formula	space group	system	method	remark	result	lab value
NiBr2	R-3m	-	DFT (LDA)	-	maximum atom-resolved spin moment 1.316 μ_B	ordered moment 2 μB (for Ni)
Co3Ag	P-6m2	-	EAM (force field)	without LO-TO splitting	top zone-centre optical mode 296 cm-1	-
matlockite-type BaFCl	-	-	DFT-PBE	without LO-TO splitting	top zone-centre optical mode 269 cm-1	-
In4SeS3	P-3m1	P-3m1 atomic arrangement with 17% mixed pairs	optB88-vdW	doubtful: it includes the strain energy of another functional's geometry	relative energy E_rel (reference: P3m1 ordering) 0.038 meV/atom	-
W3MoS8	P-6m2	-4.5% (0001) biaxial strain	PBE+D3(BJ)	-	lattice strain Δd/d_0 of the (0001) planes 1.578 %	-
Hg3ZnS3Se	Pm	-	PET-MAD-S 1.6+D3(BJ) (machine-learned potential)	-	formation energy per atom -0.43 eV/atom	-
TiCu	P-6m2	-2.4% (0001) biaxial strain, out-of-plane dimension fixed	WC	-	computed E_g 0.00 eV	-
Hg2AsBr	P3m1	-	PET-OMAD-S (machine-learned potential)	-	single-crystal elastic constant C11 44.95 GPa; single-crystal elastic constant C12 39.54 GPa; single-crystal elastic constant C13 38.67 GPa; single-crystal elastic constant C33 91.12 GPa; single-crystal elastic constant C44 1.13 GPa	-
Nb2O5	Pmmn	-	HSE06@PBE	-	computed E_g 4.11 eV	Nb2O5 (orthorhombic, Pbam): band gap 3.5 eV
K3Cl2Br	P-3m1	+2% (0001) biaxial strain	PBE+D3(BJ)	-	electron effective mass 0.38 mₑ	-
Ba2Ni5Ge4	C2/m	+1.6% (010) biaxial strain, out-of-plane dimension fixed	DFT-r2SCAN	-	average nearest-neighbor distance ⟨d_NN⟩ 2.522 angstrom; shortest Ba–X distance (X in the first shell) 3.402 angstrom; longest Ba bond length in the first coordination shell 4.120 angstrom	-
TiWO5	Amm2	-	PW91	-	average DOS within approximately ±0.2 eV of the Fermi level 0.077 states/eV per atom	-
Cs2PdI2F4	C2/m	-	DFT-PBE	-	atomic volume 31.8 A^3/atom	-
PtNi3GeSi3	Pm	+1.2% uniaxial strain along [010]	DFT-PBEsol	-	computed E_g 0.00 eV	-
2H-SnS2	-	-3.6% (0001) biaxial strain	GW (G₀W₀@PBE)	-	computed direct band gap 2.738 eV	unstrained SnS2 (CdI2 type (C6), P-3m1): smallest direct gap 2.88 eV (direct transition, optical absorption)
GaVCGe	R3m	-	PET-OMat-S (machine-learned potential)	-	atomic volume 15.7 A^3/atom	-
B11 TiAg	-	under an applied pressure of 6 GPa	vdW-DF2	doubtful	average DOS within approximately ±0.2 eV of the Fermi level 0.544 states/eV per atom; average v_F 3.289 10⁵ m/s	-
CdNiTe2	R-3m	on the lattice of MnNiTe2	DFT-PBEsol	-	average nearest-neighbor distance ⟨d_NN⟩ 2.631 angstrom; average distance from the Cd site to its 6 nearest neighbors 2.881 angstrom	-
Cd4P6ICl	C2	-0.8% (010) biaxial strain	DFT-PBE	-	atomic volume 23.8 A^3/atom	-
As2Te2S	R3m	-	PBE+D3(BJ)	-	atomic volume 24.1 A^3/atom	-
C7Si5	P3m1	-	GFN1-xTB (tight binding)	-	atomic volume 10.9 A^3/atom	-
ZnCd3Se4	I-42m	-0.8% [110] uniaxial strain	r2SCAN+rVV10+SOC	-	computed E_g 0.95 eV	-
NaBiTi2O6	R3	-	DFT-PBEsol	-	static relative permittivity 74.4	Na0.5Bi0.5TiO3 (rhombohedral perovskite, R3c): static permittivity 150 (ceramic, 10 K, IR and THz spectroscopy)
double perovskite Sr2MgWO6	I4/m	-0.8% [001] uniaxial strain	DFT-PBEsol	-	atomic volume 12.3 A^3/atom	-
Pb2MgS2Se	P-3m1	+3% (0001) biaxial strain	r2SCAN+rVV10	-	energy relative to the unstrained structure 11.96 meV/atom; average in-plane normal stress (+ tensile, − compressive) 2.612 GPa	-
B2NP	P-6m2	under an applied pressure of 2 GPa	r2SCAN+D3(BJ)	-	computed E_g 0.55 eV	-
Cu4AlSi	P-6m2	-	DFT (LDA)	-	average DOS within approximately ±0.2 eV of the Fermi level 0.274 states/eV per atom	-
cubic BaTiO3	-	+0.5% [110] uniaxial strain	DFT-r2SCAN	doubtful	harmonic mean of the directional hole effective masses 1.193 mₑ	-
In4LiF5	R-3m	-	BLYP	doubtful: it includes the strain energy of another functional's geometry	formation energy per atom -1.81 eV/atom	-
PbSnSSe	Pm	-3% (001) biaxial strain, out-of-plane dimension fixed	rev-vdW-DF2	-	harmonic mean of the directional hole effective masses 0.354 mₑ; energy relative to the unstrained structure 15.77 meV/atom; average in-plane normal stress (+ tensile, − compressive) -3.303 GPa	-
FeCo2Pd	P4mm	+1.2% (110) biaxial strain	PET-OMat-S (machine-learned potential)	-	energy relative to the unstrained structure 2.151 meV/atom; average in-plane normal stress (+ tensile, − compressive) 2.248 GPa	-
cubic CsPbF3	Pm-3m	-	DFT-r2SCAN	-	atomic volume 22.6 A^3/atom	volume 21.77 Å³/atom (diffraction)